First-principles data

mixed-valence perovskite CsAuI3 by revTPSS => volume 42 A^3/atom [experiment: volume = 41.49 Å³/atom (297 K, diffraction)]
Br9 Cs3 Sb2 (space group P-3m1) by B3LYP => volume 43 A^3/atom [experiment: volume = 37.80 Å³/atom (diffraction)]